{"compound": "Br2 Cd1 F1 Tl1", "space_group": "P21/m", "system": "+0.5% biaxial strain in the (001) plane", "method": "HSE06+BSE", "BSE refractive index at 589 nm": 2.259}
{"compound": "Al1 In2 N4 Y1", "space_group": "I-4", "system": "on the lattice of ScIn2AlN4", "method": "HSE06+BSE", "BSE refractive index at 589 nm": 2.628}
{"compound": "Ca1 Mg1 Se2", "space_group": "R-3m", "method": "HSE06+BSE", "BSE refractive index at 589 nm": 2.652}
{"compound": "La2 Mg1 O6 Sn1", "space_group": "R-3", "method": "HSE06+BSE", "BSE refractive index at 589 nm": 2.104}
{"compound": "anhydrous cadmium sulfate", "space_group": "Cmcm", "system": "on the lattice of CaSO4", "method": "HSE06+BSE", "BSE refractive index at 589 nm": 1.824}
{"compound": "YInGe2O7", "space_group": "C2", "method": "HSE06+BSE", "BSE refractive index at 589 nm": 1.948}
{"compound": "yttrium oxyselenide", "space_group": "P-3m1", "system": "-3% uniaxial strain along [11-20], other dimensions held", "method": "HSE06+BSE", "BSE refractive index at 589 nm": 2.412}
{"compound": "SrCaI4", "space_group": "P2/m", "system": "-1% biaxial strain in the (100) plane", "method": "HSE06+BSE", "BSE refractive index at 589 nm": 2.131}
{"compound": "aluminium antimonate", "space_group": "P2/c", "method": "HSE06+BSE", "BSE refractive index at 589 nm": 1.988}
{"compound": "Ga1 In1 Li2 Mg2 O6", "space_group": "C2", "method": "HSE06+BSE", "BSE refractive index at 589 nm": 1.914}
{"compound": "Al2 Ga1 N3", "space_group": "I4/mmm", "system": "-0.8% biaxial strain in the (001) plane", "experiment": "Al2 Ga1 N3 (alloy, P63mc): refractive index = 2.176 (film, in the basal plane, prism coupling at 632.8 nm)", "method": "HSE06+BSE", "BSE refractive index at 589 nm": 2.359}
{"compound": "Ca1 O4 Rb2 Th1", "space_group": "P2/m", "system": "+2.4% biaxial strain in the (010) plane", "method": "HSE06+BSE", "BSE refractive index at 589 nm": 1.961}
{"compound": "CuAu-ordered GaAlN2", "system": "at 2.5 GPa", "method": "HSE06+BSE", "BSE refractive index at 589 nm": 2.385}
{"compound": "Mg1 O2 Zn1", "space_group": "Pmmn", "method": "HSE06+BSE", "BSE refractive index at 589 nm": 1.970}
{"compound": "magnesium monoxide", "experiment": "refractive index = 1.74 (mean index)", "method": "HSE06+BSE", "BSE refractive index at 589 nm": 1.849}
{"compound": "GaBN2", "space_group": "P-4m2", "method": "HSE06+BSE", "BSE refractive index at 589 nm": 2.290}
{"compound": "rock-salt aluminium nitride", "system": "-0.5% biaxial strain in the (001) plane", "experiment": "unstrained AlN (wurtzite, P63mc): refractive index = 2.15 (300 K, infrared)", "method": "HSE06+BSE", "BSE refractive index at 589 nm": 2.381}
{"compound": "Mg2 Se1 Te1", "space_group": "I-42d", "method": "HSE06+BSE", "BSE refractive index at 589 nm": 2.571}
{"compound": "RbY2AgS4", "space_group": "P-6m2", "method": "HSE06+BSE", "BSE refractive index at 589 nm": 2.562}
{"compound": "Ga3 O8 Sc1 Zn2", "space_group": "R-3m", "system": "on the lattice of Zn2Ga3AlO8", "method": "HSE06+BSE", "BSE refractive index at 589 nm": 1.976}
{"compound": "Al2 Ga1 P3", "space_group": "P3m1", "system": "-3.6% biaxial strain in the (0001) plane, other dimensions held", "method": "HSE06+BSE", "BSE refractive index at 589 nm": 3.192}
{"compound": "Be4 O1 S3", "space_group": "Amm2", "method": "HSE06+BSE", "BSE refractive index at 589 nm": 2.322}
{"compound": "magnesium silicon nitride", "space_group": "I-42d", "system": "at 15 GPa", "method": "HSE06+BSE", "BSE refractive index at 589 nm": 2.118}
{"compound": "potassium metaaluminate", "space_group": "P63/mmc", "experiment": "KAlO2 (cubic, Fd-3m): refractive index = 1.603 (single crystal, at 589 nm)", "method": "HSE06+BSE", "BSE refractive index at 589 nm": 1.824}
{"compound": "calcium magnesium nitride", "space_group": "P-3m1", "method": "HSE06+BSE", "BSE refractive index at 589 nm": 2.551}
{"compound": "Hf1 Lu1 O6 Sb1", "space_group": "P312", "system": "on the lattice of LaHfSbO6", "method": "HSE06+BSE", "BSE refractive index at 589 nm": 2.099}
{"compound": "post-perovskite magnesium metagermanate", "space_group": "Cmcm", "experiment": "MgGeO3 (phase not stated): refractive index = 1.755 (at 589 nm, middle principal value)", "method": "HSE06+BSE", "BSE refractive index at 589 nm": 1.992}
{"compound": "Hf3 O8 Sn1", "space_group": "I-42m", "system": "+3.6% biaxial strain in the (001) plane", "method": "HSE06+BSE", "BSE refractive index at 589 nm": 2.230}
{"compound": "Ga2 Li2 Se3 Te1", "space_group": "C2", "method": "HSE06+BSE", "BSE refractive index at 589 nm": 2.875}
{"compound": "high-pressure clinoenstatite (MgSiO3)", "space_group": "C2/c", "system": "at 8 GPa", "experiment": "MgSiO3 (phase not stated) at ambient pressure: refractive index = 1.65 (at 589 nm)", "method": "HSE06+BSE", "BSE refractive index at 589 nm": 1.722}
{"compound": "Ge1 O8 Si1 Zn4", "space_group": "F-43m", "method": "HSE06+BSE", "BSE refractive index at 589 nm": 1.934}
{"compound": "4H-ZnS", "space_group": "P63mc", "experiment": "ZnS (sphalerite, F-43m): refractive index = 2.37 (at 589 nm)", "method": "HSE06+BSE", "BSE refractive index at 589 nm": 2.562}